First-principles data

r²SCAN run on BaCaTe2 [R-3m] finished: bulk modulus B_0 = 35 GPa
MACE-MPA-0 (machine-learned potential) run on ZnInGaTe3S [P1] finished: bulk modulus B_0 = 32 GPa
PBEsol run on HgCdZn6Se8 [P-42m] finished: bulk modulus B_0 = 61 GPa
PBEsol run on RbAgCdTe2 [I-4m2] finished: bulk modulus B_0 = 24 GPa
PET-OMat-S (machine-learned potential) run on CoNi3Ga4Ge4 [I-42m] finished: bulk modulus B_0 = 106 GPa
PET-OMAD-S+D3(BJ) (machine-learned potential) run on BiSbSe2Te [Cm] finished: bulk modulus B_0 = 48 GPa [expt.: BiSbSe2Te (alloy, R-3m): bulk modulus 46.5 GPa (high-pressure X-ray diffraction)]
PET-OMat-S (machine-learned potential) run on Sc3RuAg2 [P4/mmm] finished: bulk modulus B_0 = 92 GPa
MACE-MPA-0 (machine-learned potential) run on Sr2AgAs [R-3m] finished: bulk modulus B_0 = 27 GPa